Computed values

nickel tungsten oxide [P2_1/c, #14] by r²SCAN => mean atomic volume 11 Å^3/atom; vs measured: NiWO4 (P2/c): volume = 10.65 Å³/atom (diffraction)
Ni5Pd2Co2 [C2/m, #12] by PBEsol => mean atomic volume 11 Å^3/atom
CuCo2Ti3 [P4/mmm, #123] by EAM (force field) => mean atomic volume 14 Å^3/atom
AlGa4Rh [I4/mcm, #140] by PET-OMat-S (machine-learned potential) => mean atomic volume 17 Å^3/atom
MoTa5W2 [P4/mmm, #123] by PBEsol => mean atomic volume 17 Å^3/atom
Fe5Co3PtNi [P4mm] by r²SCAN => mean atomic volume 12 Å^3/atom
Ag5Au6Ge [C2/m, #12] by r²SCAN => mean atomic volume 17 Å^3/atom
MoZrN [P4/nmm, #129] by r²SCAN => mean atomic volume 13 Å^3/atom
Al10Ga2As7PSb4 [Cm, #8] by PBEsol => mean atomic volume 25 Å^3/atom
IrSnS4 [C2/m] by rVV10 => mean atomic volume 21 Å^3/atom
BaLi2SiSTeSe2 [Cm, #8] by LDA => mean atomic volume 24 Å^3/atom
Ru3Co5Ni2 [Cm] by PBEsol => mean atomic volume 11 Å^3/atom
Hf2Y4As5P [Cm, #8] by PET-OMat-S (machine-learned potential) => mean atomic volume 22 Å^3/atom
CoSrSi [P4/nmm, #129] by PBEsol => mean atomic volume 22 Å^3/atom
Cu2AlBSe4 [I-4] by r²SCAN => mean atomic volume 19 Å^3/atom
Al3ZnRu2 [P4/mmm, #123] by PBEsol => mean atomic volume 14 Å^3/atom